DFT results

We ran HSE06 hybrid DFT on cubic rubidium magnesium chloride (RbMgCl3) [Pm-3m] and found that its average volume per atom is 25.4 Å3/atom. In the lab, RbMgCl3 (P63/mmc) shows a volume of 25.54 Å³/atom (diffraction).

When orthorhombic GaAl4As4Sb [Imm2] is calculated with PET-OMAD-S (machine-learned potential), the average volume per atom is 24.0 Å3/atom.

When orthorhombic Zr2TiC3 [Immm] is calculated with r2SCAN+D3(BJ)-ATM, the average volume per atom is 12.1 Å3/atom.

When monoclinic RbCsPb2As2 [C2/m] is calculated with r2SCAN meta-GGA, the average volume per atom is 36.5 Å3/atom.

We ran HSE06 hybrid DFT on ω-iron and found that its average volume per atom is 13.0 Å3/atom. In experiments on Fe (Im-3m), the volume is 11.64 Å³/atom (10 K, diffraction).

We ran r2SCAN meta-GGA on monoclinic Li2ThSnSe4 [P2/m] (-2% biaxial strain parallel to (001)) and found that its average volume per atom is 24.4 Å3/atom.

We ran r2SCAN meta-GGA on orthorhombic CaMgCd2O4 [Cmmm] and found that its average volume per atom is 12.3 Å3/atom.

We ran PET-OMAD-S+D3(BJ) (machine-learned potential) on rhombohedral CaHgAsCl [R-3m] and found that its average volume per atom is 23.0 Å3/atom.

We ran HSE06 hybrid DFT on cubic AuCaSb [F-43m] and found that its average volume per atom is 25.9 Å3/atom. Measurements on AuCaSb (P63/mmc) find a volume of 23.85 Å³/atom (diffraction).

We ran DFT (PBEsol) on tetragonal MgCdZn2Se4 [I-42m] and found that its average volume per atom is 24.6 Å3/atom.

We ran r2SCAN meta-GGA on cubic indium nitride (+2.4% biaxial strain parallel to (001)) and found that its average volume per atom is 15.9 Å3/atom. Experimentally, unstrained InN (P63mc) has a volume of 15.39 Å³/atom (diffraction).

When cubic strontium hexafluorozirconate (SrZrF6) [Fm-3m] is calculated with r2SCAN0, the average volume per atom is 21.6 Å3/atom.

We ran PET-MAD-S 1.6 (machine-learned potential) on orthorhombic ordered Ge0.5Si4.5C [Pmm2] (+2.4% [100] uniaxial strain) and found that its average volume per atom is 16.7 Å3/atom.

We ran vdW-DF3-opt1 on tetragonal Li7O2I3 [I4/mmm] and found that its average volume per atom is 16.3 Å3/atom.

We ran rigid-ion Morse (force field) on orthorhombic magnesium orthostannate (Mg2SnO4) [Pbam] and found that its average volume per atom is 11.2 Å3/atom.

When Zr4PtCu [I422] is calculated with DFT-LDA, the average volume per atom is 18.5 Å3/atom.